Simulation summary

RbBiGeS4 [P21/c] by revPBE → lattice constant a 6.913 Å, lattice constant b 7.360 Å, lattice constant c 18.779 Å, cell angle β 107.08 degrees
cadmium tetraphosphide [P21/c] by AM05 → lattice constant a 5.244 Å, lattice constant b 5.124 Å, lattice constant c 7.612 Å, cell angle β 99.32 degrees; vs observed: a = 5.27, b = 5.19, c = 7.66 Å (X-ray diffraction, on the paper's own axes)
CsDyZnTe3 [Cmcm] by r²SCAN0 → lattice constant a 4.411 Å, lattice constant b 17.060 Å, lattice constant c 11.681 Å; vs observed: a = 4.384, b = 16.709, c = 11.619 Å (153 K, diffraction, on the paper's own axes)
BaCoF4 [Cmc21] by DFT (LDA) → lattice constant a 4.142 Å, lattice constant b 14.037 Å, lattice constant c 5.610 Å; vs observed: a = 4.217, b = 14.657, c = 5.866 Å (296 K, diffraction, on the paper's own axes)
lithium tetraborate [I41cd] by DFT (PBE) → lattice constant a 9.560 Å, lattice constant c 10.912 Å; vs observed: a = 9.47, c = 10.279 Å (diomignite, natural mineral)
V5Ge3 [I4/mcm] by optB86b-vdW → lattice constant a 9.517 Å, lattice constant c 4.805 Å; vs observed: a = 9.566, c = 4.841 Å (polycrystal, powder X-ray diffraction)
Ba3InS4Cl [I4/mcm] by r²SCAN+rVV10 → lattice constant a 8.335 Å, lattice constant c 14.435 Å; vs observed: a = 8.361, c = 14.381 Å (296 K, diffraction)
Cu2ZnSiS4 [Pmn21] by LAK → lattice constant a 7.407 Å, lattice constant b 6.530 Å, lattice constant c 6.199 Å; vs observed: a = 7.437, b = 6.4, c = 6.139 Å (296 K, diffraction, on the paper's own axes)
osmium sesquisilicide [Pbcn] by PBE0 → lattice constant a 11.127 Å, lattice constant b 8.936 Å, lattice constant c 5.568 Å; vs observed: a = 11.094, b = 8.927, c = 5.551 Å (diffraction, on the paper's own axes)
rock-salt rubidium chloride by r²SCAN0 → lattice constant a 6.599 Å; vs observed: a = 6.6 Å
iron phosphorus trisulfide [C2/m] by r²SCANh → lattice constant a 5.950 Å, lattice constant b 10.330 Å, lattice constant c 7.002 Å, cell angle β 106.73 degrees; vs observed: a = 5.939, b = 10.296, c = 6.716 Å (monoclinic layered, powder XRD, on the paper's own axes)
orthorhombic zinc germanium nitride [Pna21] by revPBE+D3 → lattice constant a 5.454 Å, lattice constant b 6.431 Å, lattice constant c 5.204 Å; vs observed: a = 5.467, b = 6.446, c = 5.191 Å (powder XRD, on the paper's own axes)
CdSc2S4 thiospinel by BEEF-vdW → lattice constant a 10.860 Å; vs observed: a = 10.733 Å (spinel)
CsGeB3O7 [Pna21] by HSE06+D3 → lattice constant a 9.522 Å, lattice constant b 9.724 Å, lattice constant c 6.993 Å; vs observed: a = 9.542, b = 9.823, c = 7.009 Å (293 K, diffraction, on the paper's own axes)
tungsten tetraboride [P63/mmc] by DFT (r2SCAN) → lattice constant a 2.950 Å, lattice constant c 10.952 Å
tarapacaite (potassium chromate) by DFT (LDA) → lattice constant a 7.445 Å, lattice constant b 5.648 Å, lattice constant c 10.052 Å; vs observed: a = 7.663, b = 5.922, c = 10.388 Å (diffraction, on the paper's own axes)
zinc indium telluride [I-4] by LAK → lattice constant a 6.327 Å, lattice constant c 12.768 Å; vs observed: a = 6.11, c = 12.2 Å (defect chalcopyrite, 298 K)
Ca3Al2Si3O12 [Ia-3d] by BEEF-vdW → lattice constant a 11.974 Å; vs observed: a = 11.851 Å (grossular, synthetic)
CsSbS2 [P21/c] by vdW-DF3-opt2 → lattice constant a 7.504 Å, lattice constant b 9.728 Å, lattice constant c 7.158 Å, cell angle β 102.38 degrees; vs observed: a = 7.715, c = 7.059 Å (structure determination, on the paper's own axes)
CsNbB2O6 [Pmn21] by DFT (PBEsol) → lattice constant a 7.575 Å, lattice constant b 3.975 Å, lattice constant c 9.757 Å; vs observed: a = 7.527, b = 3.988, c = 9.717 Å (diffraction, on the paper's own axes)
GdPd [Cmcm] by DFT (PBEsol) → lattice constant a 3.718 Å, lattice constant b 10.520 Å, lattice constant c 4.508 Å; vs observed: a = 3.736, b = 10.55, c = 4.548 Å (diffraction, on the paper's own axes)
beta-barium orthotitanate by revPBE+D3 → lattice constant a 6.150 Å, lattice constant b 7.682 Å, lattice constant c 11.884 Å, cell angle β 117.57 degrees
orthorhombic lead chloride by DFT (PBEsol) → lattice constant a 7.545 Å, lattice constant b 4.487 Å, lattice constant c 9.074 Å; vs observed: a = 7.608, b = 4.525, c = 9.03 Å (on the paper's own axes)
KCu3S2 [C2/m] by PBE0 → lattice constant a 14.772 Å, lattice constant b 3.934 Å, lattice constant c 8.266 Å, cell angle β 113.73 degrees; vs observed: a = 14.773, b = 3.946, c = 8.182 Å (single crystal, X-ray diffraction, on the paper's own axes)
B32 lithium aluminide by BEEF-vdW → lattice constant a 6.330 Å; vs observed: a = 6.37 Å (δ, cubic)
ReCl3 [R-3m] by r²SCAN+D3 → lattice constant a 10.230 Å, lattice constant c 20.442 Å; vs observed: a = 10.27, c = 20.37 Å
yttrium gallium garnet [Ia-3d] by DFT (LDA) → lattice constant a 12.136 Å; vs observed: a = 12.27 Å (garnet)
β-MgMoO4 [C2/m] by revPBE → lattice constant a 10.506 Å, lattice constant b 9.536 Å, lattice constant c 7.150 Å, cell angle β 106.04 degrees
filled skutterudite LaFe4Sb12 by DFT (PBEsol) → lattice constant a 9.053 Å; vs observed: a = 9.139 Å (filled skutterudite)
cubic potassium zinc fluoride by BLYP → lattice constant a 4.162 Å; vs observed: a = 4.06 Å (perovskite, cubic or pseudocubic cell)
fergusonite LaNbO4 [C2/c] by HSE06+D3 → lattice constant a 7.241 Å, lattice constant b 11.366 Å, lattice constant c 5.142 Å, cell angle β 130.38 degrees; vs observed: a = 5.558, b = 11.529, c = 5.201 Å (monoclinic fergusonite, 300 K, I2/a setting, powder XRD, on the paper's own axes)
α-sodium iridate by PBE0 → lattice constant a 5.450 Å, lattice constant b 9.390 Å, lattice constant c 5.588 Å, cell angle β 109.32 degrees; vs observed: a = 5.43, b = 9.4, c = 5.61 Å (single crystal, single-crystal XRD, on the paper's own axes)